Q: What does GGA-PBEsol give for orthorhombic Sn2Pb5Te7 (space group Immm) (ordered Immm structure with 43% unlike-atom pairs)?
A: The E_rel (reference: Immm ordering, 48% unlike pairs) is 0.048 meV per atom.

Q: What does HSE12s+SOC give for tetragonal GaNi5P (space group P4/mmm)?
A: The computed band gap is 0.00 eV.

Task: estimate the PBEsol+DMFT result for rhombohedral TiBiF6 (space group R-3) (+1.5% uniaxial strain parallel to [0001]).
Answer: largest long-lived d-shell local moment in the paramagnetic state 0.982 Bohr magnetons and maximum instantaneous local moment of a d shell 1.208 Bohr magnetons

Task: estimate the GGA-PBEsol result for hexagonal Mn5Sc (space group P6/mmm) (using the ScCo5 cell parameters).
Answer: net magnetization 0.00 Bohr magnetons per atom

Task: estimate the PET-OMAD-S+D3(BJ) (machine-learned potential) result for rhombohedral Ga4Te2SeS (space group R3m).
Answer: lowest optical phonon frequency at Γ (imaginary shown as negative) 26.16 cm⁻¹

Task: estimate the vdW-DF2 result for rhombohedral Tl2Hf5N3 (space group R-3m).
Answer: electronic density of states near the Fermi level (within about 0.2 eV) 0.383 states/eV per atom

Q: What does TASK give for monoclinic C18H16S2 (space group P21/c) (remark: doubtful)?
A: The directionally averaged hole effective mass (harmonic mean) is 2.930 m_0.

Q: What does r2SCAN+SOC give for antiperovskite SnBa3O (space group Pm-3m) (+3% biaxial (001) strain at constant perpendicular cell length)?
A: The ΔE vs. the undeformed cell is 16.46 meV per atom and the average in-plane stress (tensile positive) is 2.493 GPa.

Task: estimate the BEEF-vdW result for orthorhombic PdV2 (space group Cmmm).
Answer: formation energy per atom -0.03 eV per atom

Q: What does r²SCAN give for MoTlOF2 (space group P4/mmm)?
A: The average volume per atom is 14.6 A^3/atom.

Q: What does GGA-PBEsol give for Co4Al3Si (space group R3)?
A: The electronic density of states near the Fermi level (within about 0.2 eV) is 0.832 states/eV per atom, the Voigt–Reuss–Hill shear modulus is 95.36 GPa, the Young's modulus (Voigt–Reuss–Hill average) is 245.5 GPa, the elastic constant C11 is 315.8 GPa, the elastic constant C12 is 127.3 GPa and the elastic constant C13 is 126.5 GPa.

Q: What does MACE-MPA-0 (machine-learned potential) give for TiVFeCo (space group F-43m)?
A: The formation energy per atom is -0.24 eV per atom.

Task: estimate the r2SCANh result for Mg2SiO4 (space group P-3m1) (-1.6% biaxial strain in the (0001) plane).
Answer: computed minimum direct energy gap 6.665 eV
Experiment gives unstrained Mg2SiO4 (forsterite, Pnma) a band gap of 8.7 eV (300 K, normal-incidence specular reflectance).

Q: What does GGA-PBEsol give for Ba2TlNbO6 (space group I4/m)?
A: The formation energy per atom is -2.49 eV per atom.

Task: estimate the HSE result for tetragonal TlAgSiSe4 (space group I-4).
Answer: formation energy per atom -0.38 eV per atom

Task: estimate the r²SCAN result for trigonal IrFeBaO6 (space group P312) (1.5 GPa) (remark: doubtful).
Answer: computed band gap 0.42 eV

Q: What does PBEsol+SOC give for cubic AlCuAgMn (space group F-43m)?
A: The electronic density of states near the Fermi level (within about 0.2 eV) is 0.342 states/eV per atom, the maximum atom-resolved spin moment is 3.528 Bohr magnetons and the max. abs. orbital moment on a single atom is 0.005 Bohr magnetons.

Task: estimate the GGA-PBEsol result for WIn8 (space group I4/mmm).
Answer: average volume per atom 22.9 A^3/atom

Task: estimate the r²SCAN result for trigonal Ge5Si10C (space group P3m1).
Answer: lattice parameter a 3.803 Å, cell parameter along the c axis 25.18 Å, mass density 3.453 g/cm³, mean distance to the closest neighbouring atom 2.293 Å, shortest bond length from Si to its first coordination sphere 1.926 Å and longest Si bond length in the first coordination shell 2.419 Å

Task: estimate the GAM result for tetragonal Zn2Au2La (space group I4/mmm).
Answer: formation energy per atom -0.25 eV per atom

Q: What does GGA-PBEsol give for HfPdCo (space group I4mm)?
A: The average volume per atom is 15.1 A^3/atom.

Q: What does r²SCAN give for FeGa4Al (space group I4/mcm) (+2% uniaxial strain along [110])?
A: The electronic density of states near the Fermi level (within about 0.4 eV) is 0.397 states/eV per atom, the spin polarisation of the electronic states near the Fermi level is -33.31 % and the maximum atom-resolved spin moment is 1.603 Bohr magnetons.

Task: estimate the HSE result for cubic Cu2Pd6B (space group Fm-3m).
Answer: computed band gap 0.00 eV

Task: estimate the r²SCAN result for cubic CaSiO3 perovskite (space group Pm-3m) (at 6 GPa).
Answer: average volume per atom 8.9 A^3/atom
In the lab, CaSiO3 (P-1) at ambient pressure shows a volume of 12.56 Å³/atom (diffraction).

Task: estimate the r2SCAN+SOC result for tetragonal Pd3RuGe2Si2 (space group P4mm) (under biaxial strain of +1.5% in the (001) plane).
Answer: net magnetization 0.07 Bohr magnetons per atom

Task: estimate the r2SCAN0 result for trigonal Ga3Sr3Si2SbO14 (space group P321) (using the Ba3Ga3Si2SbO14 cell parameters).
Answer: computed minimum direct energy gap 6.217 eV and median of the optical transition energies 13.36 eV

Q: What does HSE give for tetragonal Ti2ZrMoO8 (space group P422)?
A: The maximum atom-resolved spin moment is 1.709 Bohr magnetons.

Q: What does GGA-PBEsol give for rhombohedral NbAg3SeTe3 (space group R3m) (remark: without LO-TO splitting)?
A: The highest Γ-point phonon frequency is 279 cm⁻¹.

Task: estimate the mBEEF result for cubic CuCo4Ti (space group F-43m) (remark: doubtful).
Answer: computed band gap 0.00 eV

Q: What does HSE give for trigonal Bi2ZrHf3As2 (space group P3m1)?
A: The average volume per atom is 22.4 A^3/atom.

Task: estimate the GGA-PBEsol result for orthorhombic CuLi2Sr (space group Cmcm).
Answer: average volume per atom 23.4 A^3/atom

Task: estimate the PET-OMat-S (machine-learned potential) result for hexagonal TlY2CsTe4 (space group P-6m2) (+2.4% biaxial (0001) strain at constant perpendicular cell length).
Answer: ΔE vs. the undeformed cell 8.172 meV per atom and average in-plane stress (tensile positive) 1.384 GPa